Within PBEsol, lithium bisulfide (Pmc2_1) is found to have a V/N of 15 Å3/atom. Experimentally, it has a volume of 15.81 Å³/atom (diffraction).

Co3Au (Pm-3m) was studied in PET-OMat-S (machine-learned potential), where its V/N equals 13 Å3/atom.